| Crystal | Space group | System | expt. | Method | Calculated bandgap energy [eV] |
|---|---|---|---|---|---|
| SrPbZrNbO6 | I-4, no. 82 | - | - | GGA-PBEsol | 0.00 |
| Zn2AsI | R3m, no. 160 | - | - | GGA-PBEsol | 0.28 |
| rock-salt SrTe | Fm-3m | +2% uniaxial strain along [111] | unstrained SrTe (Fm-3m): smallest direct gap 3.6 eV (optical spectroscopy) | PBE0@PBE | 3.19 |
| SbTaCl8 | Cmmm, no. 65 | at a pressure of 0.5 GPa | - | HSE06@PBE | 2.01 |
| Ca3CdO4 | Cmmm, no. 65 | uniaxially strained by -1% along [100] | - | GGA-PBE | 2.78 |
| K2TlScBr6 | Fm-3m | - | - | GGA-PBE | 2.98 |
| HfZr2CN2 | P-3m1 | on the lattice of HfNb2CN2 | - | GGA-PBEsol | 0.00 |
| GeBi4Te7 | P-3m1, no. 164 | strained +6.75% in shear between [1-100] and [0001] | unstrained GeBi4Te7 (P-3m1): band gap 0.21 eV (electrical resistivity) | GLLB-SC | 0.67 |
| Ti4RhAl7 | Pmmm, no. 47 | - | - | WC | 0.00 |
| Zr3N | R-3c, no. 167 | -2.25% (0001) biaxial strain | - | GGA-PBEsol | 0.00 |
| CoAg | P-6m2, no. 187 | -3.6% strain along the [1-100] axis, no transverse cell relaxation | - | GGA-PBEsol | 0.00 |
| TiSiO4 (titanium orthosilicate) | I4_1md, no. 109 | - | - | PBEsol+U | 1.98 |
| ZnTe | P63mc | - | ZnTe (cubic, F-43m): band gap 2.25 eV (300 K) | HSE06@PBE | 2.21 |
| SnGeSi14 | P-42m, no. 111 | - | - | HSE06@PBE | 0.86 |
| Ti2PBr | P-6m2, no. 187 | +2% biaxial strain in (0001), no Poisson relaxation | - | AM05 | 0.00 |
| In2S3 | Cc | - | In2S3 (I41/amd): band gap 2.12 eV (powder, optical characterisation) | revTPSS | 1.80 |
| CuMgSe2 | R3m, no. 160 | uniaxially strained by +2% along [0001] | - | RPBE | 0.00 |
| PbCl2 (lead chloride) | P4_2/mnm, no. 136 | keeping the PbBr2 lattice | unstrained PbCl2 (orthorhombic, Pnma): band gap 4.86 eV (5 K, from n=1 and n=2 excitons, assumed hydrogenic, exciton series) | MS2 | 3.38 |
| In3GaSe2S2 | R3m, no. 160 | -1% (0001) biaxial strain | - | DFT-LDA | 0.62 |
| Ba2TiRuO6 | Fm-3m, no. 225 | - | - | LDA (VWN) | 0.00 |
| Sr2HfZrO6 | P4/mmm, no. 123 | - | - | vdW-DF-C09 | 3.37 |
| Mg17La2 | P6_3/mmc, no. 194 | - | - | GGA-PBE | 0.00 |
| TaSe2 | - | sheet, +3% uniaxial strain along a shortest lattice vector | - | GGA-PBEsol | 0.00 |
| GaYP2 | P3m1 | - | - | GGA-PBE | 0.69 |